Computed values

- hexagonal Laves phase CaMg$_2$: vdW-DF3-opt2 lattice constant a 6.203 angstrom, c lattice constant 9.936 angstrom; vs experiment: a = 6.23, c = 10.12 Å (hexagonal, phase in as-cast multiphase Mg-Ca-Mn-Zr-Y alloy, XRD)
- LaNiC$_2$ in #38: B3LYP lattice constant a 4.029 angstrom, length of lattice vector b 4.576 angstrom, c lattice constant 6.253 angstrom; vs experiment: a = 3.96, b = 4.564, c = 6.203 Å (orthorhombic Amm2, powder XRD, on the paper's own axes)
- alpha-Cr$_2$O$_3$: RPBE (remark: without LO-TO splitting) ω$_{max}$(Γ) 593 1/cm
- blue gold (AuIn$_2$): PBE0 G (polycrystalline average) 21.8 GPa, Young's modulus (isotropic average) 58.2 GPa, Poisson's ratio (polycrystalline average) 0.338, elastic modulus C$_{11}$ 83.4 GPa, elastic modulus C$_{12}$ 48.1 GPa, elastic modulus C$_{13}$ 48.1 GPa